{"compound": "FeNiSn", "space_group": "#216", "method": "r2SCAN", "max. atomic moment [Bohr magnetons]": 3.32, "volume magnetization μ0M [T]": 0.91, "abs((N_↑ − N_↓)/(N_↑ + N_↓)) at EF [%]": 24, "energy by which FM order is favored over the best competing order [meV per magnetic atom]": 26}
{"compound": "MnInAlTe4", "space_group": "#82", "method": "r2SCAN", "max. atomic moment [Bohr magnetons]": 4.40, "volume magnetization μ0M [T]": 0.00, "energy by which FM order is favored over the best competing order [meV per magnetic atom]": -3}
{"compound": "SrMnTc2O6", "space_group": "Pc", "method": "r2SCAN+U", "max. atomic moment [Bohr magnetons]": 4.22, "volume magnetization μ0M [T]": 0.00, "energy by which FM order is favored over the best competing order [meV per magnetic atom]": -197.4}
{"compound": "ZnNi3O6", "space_group": "#146", "method": "r2SCAN+U", "max. atomic moment [Bohr magnetons]": 1.59, "volume magnetization μ0M [T]": 0.25, "energy by which FM order is favored over the best competing order [meV per magnetic atom]": 10}
{"compound": "MnFe2As", "space_group": "#63", "method": "r2SCAN", "max. atomic moment [Bohr magnetons]": 3.83, "energy by which FM order is favored over the best competing order [meV per magnetic atom]": -38.4}
{"compound": "CsBa2CrTe4", "space_group": "#20", "method": "r2SCAN", "max. atomic moment [Bohr magnetons]": 3.18, "volume magnetization μ0M [T]": 0.00, "energy by which FM order is favored over the best competing order [meV per magnetic atom]": -3}
{"compound": "CaGdB8", "space_group": "Cmmm", "method": "r2SCAN", "max. atomic moment [Bohr magnetons]": 6.98, "volume magnetization μ0M [T]": 0.00, "abs((N_↑ − N_↓)/(N_↑ + N_↓)) at EF [%]": 0.0, "energy by which FM order is favored over the best competing order [meV per magnetic atom]": -13}
{"compound": "Cs2HgPdCl6", "space_group": "#225", "method": "r2SCAN+rVV10", "max. atomic moment [Bohr magnetons]": 0.79, "volume magnetization μ0M [T]": 0.00, "abs((N_↑ − N_↓)/(N_↑ + N_↓)) at EF [%]": 0.0, "energy by which FM order is favored over the best competing order [meV per magnetic atom]": -54}
{"compound": "VMnB4", "space_group": "#191", "method": "r2SCAN", "max. atomic moment [Bohr magnetons]": 3.03, "volume magnetization μ0M [T]": 0.00, "abs((N_↑ − N_↓)/(N_↑ + N_↓)) at EF [%]": 0.0, "energy by which FM order is favored over the best competing order [meV per magnetic atom]": -51.6}
{"compound": "TiFeCo4Ge2", "space_group": "#166", "method": "r2SCAN", "max. atomic moment [Bohr magnetons]": 3.09, "volume magnetization μ0M [T]": 0.98, "abs((N_↑ − N_↓)/(N_↑ + N_↓)) at EF [%]": 100, "energy by which FM order is favored over the best competing order [meV per magnetic atom]": 52}
{"compound": "V2O2F", "space_group": "#12", "method": "r2SCAN+rVV10", "max. atomic moment [Bohr magnetons]": 1.69, "volume magnetization μ0M [T]": 0.00, "abs((N_↑ − N_↓)/(N_↑ + N_↓)) at EF [%]": 0.0, "energy by which FM order is favored over the best competing order [meV per magnetic atom]": -136.4}
{"compound": "Ba2Fe2O5", "space_group": "#15", "lab value": "BaFeO2.5 (monoclinic vacancy-ordered perovskite, P21/c): ordered moment 3.8 μB (for Fe, 300 K, neutron powder diffraction)", "method": "r2SCAN+rVV10", "max. atomic moment [Bohr magnetons]": 3.54, "volume magnetization μ0M [T]": 0.00, "energy by which FM order is favored over the best competing order [meV per magnetic atom]": -365}
{"compound": "KMnS2", "space_group": "#119", "method": "r2SCAN", "max. atomic moment [Bohr magnetons]": 3.71, "volume magnetization μ0M [T]": 0.50, "abs((N_↑ − N_↓)/(N_↑ + N_↓)) at EF [%]": 100, "energy by which FM order is favored over the best competing order [meV per magnetic atom]": 29.8}
{"compound": "Gd2Fe9Al8", "space_group": "R-3m", "method": "r2SCAN", "max. atomic moment [Bohr magnetons]": 7.33, "volume magnetization μ0M [T]": 0.16, "abs((N_↑ − N_↓)/(N_↑ + N_↓)) at EF [%]": 6, "energy by which FM order is favored over the best competing order [meV per magnetic atom]": -66}
{"compound": "Cs3CoO4", "space_group": "#121", "method": "r2SCAN+U", "max. atomic moment [Bohr magnetons]": 2.37, "volume magnetization μ0M [T]": 0.00, "energy by which FM order is favored over the best competing order [meV per magnetic atom]": -4}
{"compound": "Cs2NiCoO4", "space_group": "#5", "method": "r2SCAN+U", "max. atomic moment [Bohr magnetons]": 2.70, "volume magnetization μ0M [T]": 0.00, "energy by which FM order is favored over the best competing order [meV per magnetic atom]": -263}
{"compound": "KMn2SnO6", "space_group": "Cmcm", "method": "PBE", "max. atomic moment [Bohr magnetons]": 3.05, "volume magnetization μ0M [T]": 0.07, "energy by which FM order is favored over the best competing order [meV per magnetic atom]": -28}
{"compound": "FeAu(CN)3", "space_group": "#2", "method": "r2SCAN", "max. atomic moment [Bohr magnetons]": 1.79, "volume magnetization μ0M [T]": 0.00, "energy by which FM order is favored over the best competing order [meV per magnetic atom]": -5}
{"compound": "Rb2CoCrO4", "space_group": "#82", "method": "PBE", "max. atomic moment [Bohr magnetons]": 2.10, "volume magnetization μ0M [T]": 0.09, "abs((N_↑ − N_↓)/(N_↑ + N_↓)) at EF [%]": 100}
{"compound": "TiVO3", "space_group": "R3c", "method": "r2SCAN+rVV10", "max. atomic moment [Bohr magnetons]": 1.74, "volume magnetization μ0M [T]": 0.00, "energy by which FM order is favored over the best competing order [meV per magnetic atom]": -125}
{"compound": "CrOF", "space_group": "#59", "method": "r2SCAN+rVV10", "max. atomic moment [Bohr magnetons]": 2.43, "volume magnetization μ0M [T]": 0.00, "energy by which FM order is favored over the best competing order [meV per magnetic atom]": -1}
{"compound": "Cr2Fe3Ge2", "space_group": "R3m", "method": "r2SCAN", "remark": "the magnetic order is undecided", "max. atomic moment [Bohr magnetons]": 3.08, "volume magnetization μ0M [T]": 0.98, "abs((N_↑ − N_↓)/(N_↑ + N_↓)) at EF [%]": 20}
{"compound": "LiVS2", "space_group": "R-3m", "method": "r2SCAN", "max. atomic moment [Bohr magnetons]": 1.66, "volume magnetization μ0M [T]": 0.00}
{"compound": "Mn2Fe2GaN5", "space_group": "#5", "method": "r2SCAN", "remark": "the magnetic order is undecided", "max. atomic moment [Bohr magnetons]": 3.14, "volume magnetization μ0M [T]": 0.00, "abs((N_↑ − N_↓)/(N_↑ + N_↓)) at EF [%]": 0.0}